Calculated properties

HSE12 predicts that BeHg3S4 (P-43m) has a volume per atom of 22.4 A^3/atom. r2SCAN gives MgMnSe2 (Cm) (remark: not the ground state) a volume per atom of 26.0 A^3/atom. PBEsol gives Hf2NSi (Immm) a volume per atom of 14.9 A^3/atom. MACE-MPA-0 (machine-learned potential) gives PdPtTiY (F-43m) a volume per atom of 18.8 A^3/atom. r2SCAN+D4 predicts that Cd4MgO5 (I-4) has a volume per atom of 15.1 A^3/atom. vdW-DF3-opt2 predicts that Al6Ba2InMg (C222) has a volume per atom of 24.9 A^3/atom. PBEsol predicts that KMgCuSe2 (P2/c) has a volume per atom of 25.5 A^3/atom. r2SCAN gives MgPt5 (Cmmm) (-0.75% uniaxial strain along [100]) a volume per atom of 15.2 A^3/atom. HSE06 gives Y3Co2Ni (P4/mmm) a volume per atom of 20.4 A^3/atom. PET-OMAD-S (machine-learned potential) predicts that Ca2SSe (R3m) has a volume per atom of 24.0 A^3/atom. r2SCAN gives AsGa3Hg3Sb2Te3 (Cm) a volume per atom of 30.7 A^3/atom. In experiments on ScSi2 (P6/mmm), the volume is 15.02 Å³/atom (diffraction). r2SCAN predicts that ScSi2 (P21/m) has a volume per atom of 16.9 A^3/atom.